DFT results

crystal, space group, system, method, result, experiment
Cd2PbS2Te, "I-4m2, #119", -, r2SCAN, calculated Eg (direct) 1.381 eV, -
SrOBr, C2/m, at 6 GPa, HISS, calculated Eg (direct) 5.500 eV, -
CaV2O6, C2/m, -, HSE06, calculated Eg (direct) 4.680 eV, -
Al4As4InSb, "R3m, #160", -, HISS, calculated Eg (direct) 1.691 eV, -
CaO2, C2/c, +2% uniaxial strain along [010], DD-RSH-CAM, calculated Eg (direct) 7.982 eV, -
Ga2AlN2P, Imm2, +1% biaxial strain in the (100) plane, B1WC, calculated Eg (direct) 1.049 eV, -
Cd4SSe4Zn, "Imm2, #44", shear strain of +3% between the [100] and [010] directions, rev-vdW-DF2+U, calculated Eg (direct) 0.520 eV, -
dicalcium stannate, "Pbam, #55", at 12 gigapascals, PBEsol, calculated Eg (direct) 3.249 eV, Ca2SnO4 (Pbam) at ambient pressure: band gap 5.05 eV
CdCsF6Y, "P312, #149", -, HSE06, calculated Eg (direct) 7.211 eV; arithmetic mean of the Voigt and Reuss shear moduli 9.00 GPa; Hill-averaged Young's modulus 23.91 GPa; C11 52.00 GPa; C12 31.89 GPa; C13 13.63 GPa, -
InAl2N3, Imm2, "+3.6% biaxial strain in the (001) plane, other dimensions held", SCAN+rVV10, calculated Eg (direct) 1.907 eV, -
4H-carborundum, -, biaxially strained by -1.2% in the (0001) plane, r2SCAN, calculated Eg (direct) 3.751 eV, "unstrained SiC (cubic, F-43m): smallest direct gap 6.0 eV (300 K)"
Ba2LaNbO6, "I4/m, #87", -1.6% strain applied along the [100] axis, revM11, calculated Eg (direct) 10.33 eV, -
Ga2STe, "P63mc, #186", at 1 gigapascals, HSE06+D3, calculated Eg (direct) 1.404 eV, -
Mg6SSe2Te3, "Pm, #6", biaxially strained by +1.2% in the (100) plane, PBE0, calculated Eg (direct) 3.510 eV, -
Si2Sn, "I-4m2, #119", biaxially strained by -1% in the (001) plane, evGW0@r2SCAN, calculated Eg (direct) 0.787 eV, -
Ag2ZnTiTe4, I-4, -, N12, calculated Eg (direct) 0.892 eV, -
Be3Se4Zn, "P-43m, #215", biaxially strained by +1% in the (110) plane, PBEsol+D3, calculated Eg (direct) 2.722 eV, -
calcium zinc oxysulfide, "P63mc, #186", -, HSE06, calculated Eg (direct) 4.068 eV, "optical gap 4.5 eV (the peak of the host exciton's band, not its onset, at 10 K, by luminescence excitation spectroscopy, on a powder)"
zirconium trisulphide, "P21/m, #11", +2.25% strain applied along the [100] axis, TM, calculated Eg (direct) 1.256 eV, "unstrained ZrS3 (ZrSe3 type, P21/m): smallest direct gap 2.57 eV (single crystal, E perpendicular to b, optical absorption)"
CdAlSbSe, R3m, -, DD-RSH-CAM, calculated Eg (direct) 1.410 eV, -
IBr3, P-1, at 2 GPa, SCAN+rVV10, calculated Eg (direct) 1.036 eV, -
calcium zirconium hexafluoride, "R-3, #148", in the CaTiF6 lattice, HSE06, calculated Eg (direct) 9.464 eV, -
BrTeY, "Pmmn, #59", biaxially strained by -1% in the (001) plane, DD-RSH-CAM, calculated Eg (direct) 2.540 eV, -
BeO2Zn, "I-42d, #122", -, r2SCAN, calculated Eg (direct) 3.357 eV, -
MgGe2S2Se, Immm, -, r2SCAN, calculated Eg (direct) 1.024 eV, -
Li7TaO6, R3, -2.25% biaxial strain in the (11-20) plane, r2SCAN, calculated Eg (direct) 5.263 eV, -
HfPtS6Sn, "P3m1, #156", -, HSE06, calculated Eg (direct) 2.266 eV; hole conductivity effective mass (directional harmonic mean) 1.454 mₑ, -
Fr4Au4Se3S, Imm2, at 4.5 GPa, DD-RSH-CAM+SOC, calculated Eg (direct) 3.260 eV, -
AgGaGeSe4, "I-4, #82", -, PBEsol, calculated Eg (direct) 1.042 eV, "Ag0.5Ga0.5Ge0.5Se2 (alloy, I-42d): band gap 1.85 eV (optical absorption)"
Be2Zn3CdSe2Te4, C2, +2% uniaxial strain along [100], PBEsol0, calculated Eg (direct) 2.647 eV, -
GaAlN2, R-3m, at 4.5 GPa, mBEEF, calculated Eg (direct) 3.692 eV, -
Mg4PbSeTe4, "I4/mmm, #139", at 2 gigapascals, HISS+SOC, calculated Eg (direct) 1.099 eV, -